[HSE06 hybrid DFT] Rb4KNaLi2Te4 (I-42m, No. 121): calculated Eg^dir = 2.866 eV
[DD-PBE0] SiO2 (silica) (P6_322, No. 182): calculated Eg^dir = 10.31 eV; vs experiment: SiO2 (P42/mnm): optical gap = 8.75 eV (single crystal, 290 K, optical absorption threshold)
[HISS+SOC] Ba2LuBiAu2Te6 (C2/m, No. 12): calculated Eg^dir = 0.988 eV, reciprocal of the direction-averaged inverse hole effective mass = 0.354 m₀
[B3PW91] Cu2In2SiGeSe8 (C2, No. 5): calculated Eg^dir = 2.193 eV